First-principles data

* Sn2Ge2SSe3, sheet: HSEsol theoretical min. direct gap 1.558 eV
* Au2InSnSb2 (space group R3m, #160), uniaxial strain ε = +0.75% along [0001]: PET-OMAD-S (machine-learned potential) V/N 25.0 A^3/atom
* NaFeMnO4 (space group Imma, #74): PBE V/N 11.4 A^3/atom
* TiGeSi (space group F222, #22): r2SCAN electronic DOS in a window of about ±0.2 eV centered on the Fermi energy 0.341 states/eV per atom
* NaCl-type SrO: LAK theoretical band-gap energy 3.84 eV [measured: band gap 5.7 eV]
* Li2TaNbO6 (space group R-3, #148): LDA theoretical band-gap energy 2.87 eV
* Ti4Nb3Al9 (space group P4/mmm, #123): PBEsol theoretical band-gap energy 0.00 eV
* T1-phase NaNbO3 (space group Cmcm, #63), (001) biaxial strain, ε = -1.5%: HSE06@PBE theoretical min. direct gap 3.646 eV [measured: unstrained NaNbO3 (Pbcm): smallest direct gap 4.45 eV (295 K, spectroscopic ellipsometry)]
* PrMn3As2 (space group P6/mmm, #191): PBE ΔHf -0.36 eV atom⁻¹
* CoNiCu (space group I4mm), -0.5% uniaxial strain along [110]: PET-OMat-S (machine-learned potential) E_strained − E_unstrained 0.099 meV per atom, uniaxial stress (tension positive) -0.582 GPa
* V2RhB2 (space group Pnnm): PBE V/N 10.2 A^3/atom
* IrPtGe2 (space group Pmn21), -1.6% biaxial strain in the (001) plane: r2SCAN electronic DOS in a window of about ±0.2 eV centered on the Fermi energy 0.135 states/eV per atom, E_strained − E_unstrained 8.547 meV per atom, ⟨σ∥⟩ (tension positive) -5.366 GPa